ZrTi2AgN (P4/mmm) was studied in DFT (LDA), where its elastic constant C33 equals 368.5 GPa, its elastic constant C44 equals 66.69 GPa, its Poisson's ratio (Hill average) equals 0.294, its longitudinal speed of sound in a polycrystal equals 6.572 km/s, its transverse speed of sound in a polycrystal equals 3.547 km/s and its elastic Debye temperature equals 481.9 K. cinnabar-type HgSe was studied in DFT (PBEsol), where its elastic constant C33 equals 59.34 GPa, its elastic constant C44 equals 18.92 GPa, its Poisson's ratio (Hill average) equals 0.294, its longitudinal speed of sound in a polycrystal equals 2.365 km/s, its transverse speed of sound in a polycrystal equals 1.276 km/s and its elastic Debye temperature equals 144.3 K. Experimentally, HgSe (F-43m) has a Poisson's ratio of 0.361 (isotropic average of measured elastic constants) and a Debye temperature of 151 K (from elastic constants, 10 MHz pulse-echo elastic constants). Within DFT (PBEsol), HfZrTa2Si2 (I4mm) is found to have an elastic constant C33 of 350.9 GPa, an elastic constant C44 of 88.88 GPa and a Poisson's ratio (Hill average) of 0.324. Within DFT (r2SCAN), famatinite-type In0.75Ga0.25As is found to have an elastic constant C33 of 88.73 GPa, an elastic constant C44 of 42.84 GPa, a Poisson's ratio (Hill average) of 0.272, a Vickers hardness (empirical estimate) of 4.910 GPa, a longitudinal speed of sound in a polycrystal of 4.348 km/s and a transverse speed of sound in a polycrystal of 2.432 km/s. Within DFT (PBEsol), ScZrPd6 (P4/mmm) is found to have an elastic constant C33 of 259.2 GPa, an elastic constant C44 of 107.8 GPa, a Poisson's ratio (Hill average) of 0.299, a longitudinal speed of sound in a polycrystal of 5.330 km/s, a transverse speed of sound in a polycrystal of 2.855 km/s and an elastic Debye temperature of 381.0 K. Sc3MgIn2 (P4/mmm) was studied in DFT (PBEsol), where its elastic constant C33 equals 79.70 GPa, its elastic constant C44 equals 66.02 GPa, its Drude plasma energy (mean over directions) equals 2.591 eV, its Drude plasma energy (in the basal plane) equals 2.877 eV, its Drude plasma energy (along c) equals 1.893 eV and its resistivity times mean free path, ρλ (mean over directions) equals 22.43 10⁻¹⁶ Ω m². Within BEEF-vdW, K2MgCdAs2 (P-4m2) is found to have an elastic constant C33 of 40.64 GPa, an elastic constant C44 of 13.17 GPa, a Poisson's ratio (Hill average) of 0.237, a longitudinal speed of sound in a polycrystal of 3.721 km/s, a transverse speed of sound in a polycrystal of 2.184 km/s and an elastic Debye temperature of 236.0 K. Ti5S2Se6Te2 (P3m1) was studied in r2SCAN+rVV10, where its elastic constant C33 equals 38.73 GPa, its elastic constant C44 equals 12.27 GPa and its Poisson's ratio (Hill average) equals 0.230. TiNb5In2 (I4/mmm) was studied in hybrid DFT (HSE06), where its elastic constant C33 equals 185.1 GPa, its elastic constant C44 equals 72.64 GPa, its Poisson's ratio (Hill average) equals 0.310, its longitudinal speed of sound in a polycrystal equals 5.296 km/s, its transverse speed of sound in a polycrystal equals 2.781 km/s and its elastic Debye temperature equals 350.1 K. LuTiAl6 (P4/mmm) was studied in DFT (PBEsol), where its elastic constant C33 equals 186.1 GPa, its elastic constant C44 equals 76.22 GPa, its Poisson's ratio (Hill average) equals 0.203, its longitudinal speed of sound in a polycrystal equals 6.352 km/s, its transverse speed of sound in a polycrystal equals 3.879 km/s and its elastic Debye temperature equals 500.1 K. Within DFT (PBEsol), YRu2Ga3 (P6/mmm) is found to have an elastic constant C33 of 293.3 GPa, an elastic constant C44 of 68.68 GPa, a Drude plasma energy (mean over directions) of 3.901 eV, a Drude plasma energy (in the basal plane) of 3.462 eV, a Drude plasma energy (along c) of 4.657 eV and a resistivity times mean free path, ρλ (mean over directions) of 11.79 10⁻¹⁶ Ω m². Sr4Ga2Al (R-3m) was studied in DFT (PBEsol), where its elastic constant C33 equals 48.83 GPa, its elastic constant C44 equals 17.60 GPa, its Poisson's ratio (Hill average) equals 0.232, its longitudinal speed of sound in a polycrystal equals 3.528 km/s, its transverse speed of sound in a polycrystal equals 2.085 km/s and its elastic Debye temperature equals 215.7 K. NaZn2AlS4 (I-42m) was studied in DFT (PBEsol), where its elastic constant C33 equals 70.15 GPa, its elastic constant C44 equals 29.56 GPa, its Poisson's ratio (Hill average) equals 0.351, its longitudinal speed of sound in a polycrystal equals 5.401 km/s, its transverse speed of sound in a polycrystal equals 2.588 km/s and its elastic Debye temperature equals 315.0 K. Within hybrid DFT (HSE06), TaMoSi (P-62m) is found to have an elastic constant C33 of 388.0 GPa, an elastic constant C44 of 160.5 GPa, a Poisson's ratio (Hill average) of 0.266, a longitudinal speed of sound in a polycrystal of 6.268 km/s, a transverse speed of sound in a polycrystal of 3.540 km/s and an elastic Debye temperature of 474.2 K. Within hybrid DFT (HSE06), NbRh3Al2 (P4/mmm) is found to have an elastic constant C33 of 388.0 GPa, an elastic constant C44 of 132.3 GPa, a Poisson's ratio (Hill average) of 0.278, a longitudinal speed of sound in a polycrystal of 6.562 km/s, a transverse speed of sound in a polycrystal of 3.641 km/s and an elastic Debye temperature of 502.9 K. Within DFT (PBEsol), CsClF (I4/mmm) is found to have an elastic constant C33 of 52.32 GPa, an elastic constant C44 of 5.27 GPa, a Poisson's ratio (Hill average) of 0.319, a longitudinal speed of sound in a polycrystal of 2.910 km/s, a transverse speed of sound in a polycrystal of 1.500 km/s and an elastic Debye temperature of 165.0 K.